Computed values

| formula | symmetry | system | method | volume [Å³/atom] | observed |
|---|---|---|---|---|---|
| SrZn2 intermetallic | I4_1/amd | - | DFT-HSE06 | 26.5 | SrZn2 (Imma): volume = 24.28 Å³/atom (diffraction) |
| GeSnSSe | Cm | - | DFT (LDA) | 22.4 | - |
| Sn2GeSi2C | Cm | - | DFT-r2SCAN | 21.1 | - |
| CuIrNi2Al4 | Pmm2 | - | MACE-MPA-0 (machine-learned potential) | 12.7 | - |
| MoSi2-type Au2Al | I4/mmm | under biaxial strain of +0.5% in the (001) plane | DFT-r2SCAN | 16.5 | - |
| HfNbPd | P4/nmm | - | SCAN | 17.9 | - |
| CsVTe2 (cesium vanadium telluride) | C2/c | - | r²SCAN+rVV10 | 39.2 | - |
| Y2NiZn intermetallic | P4/mmm | - | DFT-r2SCAN | 20.8 | - |